| crystal | space group | functional | volume [Å³/atom] | lab value |
|---|---|---|---|---|
| La2CuZn3Ge4 | P-4m2 | r2SCAN | 19 | - |
| CaUMo4O16 | P2/c | r2SCAN | 14 | volume 14.25 Å³/atom (diffraction) |
| CaMn2O4 | Cmcm | r2SCAN+U | 11 | CaMn2O4 (Pbcm): volume 10.89 Å³/atom (293 K, diffraction) |
| CrHPO3·2H2O | P212121 | r2SCAN+U | 10 | - |